Computed values

crystal, symmetry, case, expt., functional, remark, net magnetization [μB/atom]
Co5In2Ni, R3m, on the lattice of Co5Pd2Ni, -, GGA-PBEsol, -, 0.96
intermetallic NbMn8Co3, "P3m1, #156", -, -, N12, -, 0.29
intermetallic FeCu, "P4/mmm, #123", -, "FeCu (alloy, Fm-3m): saturation moment per atom = 1.162 μB (0 K, saturation magnetization)", GGA-PBEsol, -, 1.25
lanthanum chromium carbide (LaCrC2), "Amm2, #38", 2 GPa, -, rSCAN, -, 0.43
FePt6Ni, P4/mmm, -, -, GGA-PBEsol, -, 0.18
M-gadolinium orthoniobate, -, "under biaxial strain of +3% in the (001) plane, other dimensions fixed", -, PBEsol+U+SOC, -, 1.16
intermetallic VNbFe4, "F-43m, #216", at the lattice parameters of VReFe4, -, GGA-PBEsol, doubtful, 0.31
Mn2Au4Cu3, C2/m, -, -, r²SCAN, -, 0.97
intermetallic CoNiCu6, "P4/mmm, #123", -, -, GGA-PBEsol, -, 0.18
intermetallic PtNi7, "P-6m2, #187", +1% [11-20] uniaxial strain, -, GGA-PBEsol, -, 0.60
hafnium vanadium platinum selenide (HfVPt2Se8), "P2/m, #10", ↑↓↑↓ spin stacking of (001) planes, -, r2SCAN+D3(BJ), -, 0.00
Cu1 Np1 O1 Sb1, "P4/nmm, #129", -, -, GGA-PBEsol, -, 0.82
intermetallic Ru2Ir9Co, "P4/mmm, #123", +1% biaxial strain parallel to (100), -, r²SCAN, doubtful, 0.18
intermetallic VCo4Ga3, "P4/mmm, #123", -, -, SOGGA11, doubtful, 0.30
PuCl3 (plutonium(III) chloride), "P63/m, #176", -, -, GGA-PBEsol, -, 1.25
VOF (vanadium(III) oxyfluoride), "P41212, #92", -, -, PBEsol+SOC, -, 0.67